Calculated properties

hexagonal Cu6TaZr2 (space group #191) by r²SCAN → average volume of zirconium atoms by Bader partitioning 14.0 Å3, average volume of tantalum atoms by Bader partitioning 15.1 Å3, average volume of copper atoms by Bader partitioning 14.4 Å3
Ba2In7Si (space group P-4m2) by r²SCAN → number of 3p electrons per silicon atom in filled states 2.8, EF-referenced center of mass of the occupied Si 3p partial DOS -2.72 eV
tetragonal SnAlPd6 (space group #123) by r²SCAN (remark: metallic, and in good metals electrons carry most of the heat) → ratio of bulk to shear moduli (K/G) 3.49, longitudinal acoustic velocity 4.74 km s⁻¹, sound velocity vT (shear mode) 2.16 km s⁻¹, average acoustic velocity 2.43 km s⁻¹, θD 292 K, minimum lattice thermal conductivity 0.82 W/mK
tetragonal Cu4Sr2GeAs3 (space group #115) by r²SCAN → average volume of strontium atoms by Bader partitioning 17.8 Å3, average volume of copper atoms by Bader partitioning 14.7 Å3, average volume of germanium atoms by Bader partitioning 20.2 Å3, average volume of arsenic atoms by Bader partitioning 23.5 Å3
triclinic Cr2Sr2O7 (space group #2) by HSE06 → calculated band gap Eg 2.22 eV
Fe2Ge (space group Pnma) by r²SCAN → average volume of iron atoms by Bader partitioning 11.4 Å3, average volume of germanium atoms by Bader partitioning 15.3 Å3
monoclinic CeK2Cl8 (space group #12) by r2SCAN+rVV10 shifted to the HSE06 gap → index of refraction for b-polarized light (589 nm) 1.68, index of refraction at 23° to the a-axis for a wavelength of 589 nm 1.69, principal index of refraction at λ = 589 nm with vibration direction 48° from c 1.95
monoclinic ScBiS3 (space group #11) by r2SCAN+rVV10 → average Bader charge of Bi 1.35 e, average Bader charge of Sc 1.88 e, average Bader charge of S -1.08 e
orthorhombic TaZrSi (space group #62) by r²SCAN → average volume of zirconium atoms by Bader partitioning 14.9 Å3, average volume of tantalum atoms by Bader partitioning 18.3 Å3, average volume of silicon atoms by Bader partitioning 20.7 Å3
rhombohedral RhAg6F8 (space group #166) by r²SCAN → reflectivity at 450 nm 13 %, reflectivity at 550 nm 12 %, reflectivity at 633 nm 12 %, reflectivity at 650 nm 12 %
tetragonal Zn3Ni2Nb (space group #123) by r²SCAN → V/N 13.0 Å³/atom
CsCl-type lead selenide by r2SCAN+rVV10 → G 17.0 GPa, elastic modulus (E) 46.5 GPa, Poisson's ratio 0.37, D_calc 9.09 g/cc, bulk modulus (K) 57.6 GPa, elastic anisotropy index Aᵁ 4.7; vs lab value: PbSe (Fm-3m): Young's modulus = 64.8 GPa, Poisson's ratio = 0.29 (300 K, ultrasonic pulse-echo); PbSe (halite, Fm-3m): density = 8275 kg/m³; PbSe (rock salt, Fm-3m): shear modulus = 25.3 GPa (ultrasonic sound velocity), bulk modulus = 47.9 GPa (298 K, high-pressure neutron powder diffraction)